Within r2SCAN+U, Ba5Co2Nb2O14 (P-3m1) is found to have a volume of 15.4 Å³/atom.

Within r2SCAN+rVV10, MnNH (P4/nmm) is found to have a volume of 9.9 Å³/atom.

Experimentally, TlSbTe2 (R-3m) has a volume of 32.93 Å³/atom (diffraction). thallium antimony telluride (R-3m) was studied in r2SCAN+rVV10, where its volume equals 33.3 Å³/atom.

VFe2Co (F-43m) was studied in DFT (r2SCAN), where its volume equals 11.8 Å³/atom.

When TlF3 (Pnma) is measured, the volume is 12.40 Å³/atom (diffraction). thallium(III) fluoride (C2) (spin polarisation off) was studied in r2SCAN+rVV10, where its volume equals 12.4 Å³/atom.

IrTe6F3 (R-3c) was studied in r2SCAN+rVV10, where its volume equals 26.4 Å³/atom.

Within DFT (r2SCAN), Ca2BC2N2(CN) (Imm2) is found to have a volume of 14.5 Å³/atom.

Experiment gives Co2As2O7 (P-1) a volume of 11.81 Å³/atom (295 K, diffraction). cobalt pyroarsenate (P-31m) was studied in PBE+U, where its volume equals 14.1 Å³/atom.

Within r2SCAN+rVV10, Tl4AuBr3 (I-43m) is found to have a volume of 29.6 Å³/atom.

Within DFT (r2SCAN), NaCdP (P63/mmc) is found to have a volume of 22.6 Å³/atom.

KAlC (P63/mmc) was studied in DFT (r2SCAN), where its volume equals 18.2 Å³/atom.

Rb2TiVF6 (C2/m) was studied in r2SCAN+U, where its volume equals 17.1 Å³/atom.

Experimentally, Li2BeF4 (R-3) has a volume of 10.82 Å³/atom (diffraction). Within r2SCAN+rVV10, FLiBe (Pnma) is found to have a volume of 8.9 Å³/atom.

Within DFT (PBE), CsCu3S2 (P-3m1) is found to have a volume of 28.6 Å³/atom.

Within DFT (PBE), MnNi6Ge4Si2 (P6/mmm) is found to have a volume of 12.9 Å³/atom.

half-Heusler TaIrSn was studied in PBE0, where its volume equals 19.6 Å³/atom.

Within DFT (r2SCAN), ordered Na2Se0.75S0.25 (Pm-3m) is found to have a volume of 25.2 Å³/atom.

Within r2SCAN+U+rVV10, ZnMnCl4 (Cmcm) is found to have a volume of 22.6 Å³/atom.

Na2LiVO4 (Fdd2) was studied in DFT (r2SCAN), where its volume equals 14.5 Å³/atom.

Within DFT (r2SCAN), CaMg2F6 (I4/mmm) is found to have a volume of 11.1 Å³/atom.

cesium strontium bromide (I4/mcm) was studied in r2SCAN+rVV10, where its volume equals 39.9 Å³/atom.

Within DFT (r2SCAN), ZrZn3 (P63/mmc) is found to have a volume of 16.0 Å³/atom.

Within DFT (r2SCAN), YPt2SnSi (P4/nmm) is found to have a volume of 19.2 Å³/atom.

cesium hexafluoroiodate(V) (R-3) was studied in DFT (PBE), where its volume equals 21.7 Å³/atom.